Simulation summary

PBEsol+DMFT predicts that trigonal ordered Zr0.5Ti0.5SeTe (P3m1) (at 3 GPa) has a largest lasting moment of a d shell in the paramagnet of 0.078 μB, a largest instantaneous moment of a d shell of 1.511 μB and a mass enhancement of the quasiparticles of 1.083.
HSE06 hybrid DFT predicts that trigonal AlFeNaH6 (P312) (+0.75% biaxial strain in the (0001) plane) has a strain normal to the (0001) plane of -0.456 %.
r2SCAN meta-GGA predicts that hexagonal YI3 (P6_3/m) has a volume of 47.0 Å³ per atom. Experimentally, YI3 (R-3) has a volume of 42.23 Å³/atom (293 K, diffraction).
r2SCAN+D3(BJ) gives orthorhombic GaLiSe2 (Pccm) (Pccm order with 50% unlike pairs) a calculated band gap of 1.95 eV. Experimentally, GaLiSe2 (Pna21) has a band gap of 3.34 eV (single crystal, 298 K).
vdW-DF2 gives tetragonal Ni4Pt4Fe (I4/mmm) (-2.4% uniaxial strain along [100]) a calculated band gap of 0.00 eV.
TPSS gives cubic NbPbBaNaO6 (F-43m) a formation energy of -2.07 eV per atom.
r2SCAN meta-GGA predicts that tetragonal InAgMg5 (P4/mmm) has a bulk modulus of 48 GPa.
DFT (PBEsol) predicts that rhombohedral ordered Cd0.6Mg0.4Se0.8Te0.2 (R3m) has a formation energy of -0.76 eV per atom.
r2SCAN+D3(BJ)-ATM gives triclinic C9H9ClN2O2 (P-1) a hole mass (harmonic mean over directions) of 2.820 m_e.
HSE06+D3 gives C10Cl8 (P21/c) a mean distance from the Cl site to its first shell of neighbours of 1.702 Å.
GAM gives tetragonal SrTe3 (P-42_1m) an electron effective mass of 0.37 electron masses.
r2SCAN meta-GGA predicts that BaLiZnAl (R3m) (on the lattice of BaCuZnAl) has a density of states within about 0.2 eV of the Fermi level of 0.529 states/eV per atom and a mean Fermi velocity of 4.187 10⁵ m/s.
r2SCAN meta-GGA predicts that orthorhombic Ag2Ba2O2Se (Immm) has a volume of 21.8 Å³ per atom.
DFT (PBEsol) gives tetragonal Al3Ru4W (I4/mmm) a volume of 13.5 Å³ per atom.
r2SCAN meta-GGA predicts that orthorhombic In2NiYb (Cmcm) (-1% uniaxial strain along [010]) has a longest distance from In to its first shell of neighbours of 3.383 Å and a mean transverse strain of 0.263 %.
DFT (PBEsol) predicts that rhombohedral GaAg2Ba (R-3m) has a formation energy of -0.26 eV per atom.
r2SCAN meta-GGA gives orthorhombic Ti2ZrBa3O9 (Amm2) (at 6 GPa) a volume of 13.0 Å³ per atom.
SCAN gives monoclinic ZnSnMg2O4 (P2/m) (at 8 GPa) a volume of 10.7 Å³ per atom.
HSE06 hybrid DFT predicts that tetragonal ZnCuBaGe2 (I-4m2) has a formation energy of -0.39 eV per atom.
DD-RSH-CAM gives NbNO2F6 (C2/m) a calculated band gap of 10.17 eV.
DFT (PBEsol) gives tetragonal ZnRb2F2I2 (I4/mmm) a lowest optical phonon at the zone centre (negative if imaginary) of -169.8 cm⁻¹.
HSE06 hybrid DFT gives rhombohedral Mg2Pb3S5 (R3m) a calculated smallest direct gap of 2.179 eV.
r2SCAN+rVV10 gives RbCuF6 (R-3) (remark: doubtful) a hole mass (harmonic mean over directions) of 9.236 m_e.
r2SCAN meta-GGA predicts that monoclinic Yb3NaK2S6 (C2/m) has a lattice constant c of 7.447 Å, a density of 4.612 g/cm³ and a β of the conventional cell of 108.0 °.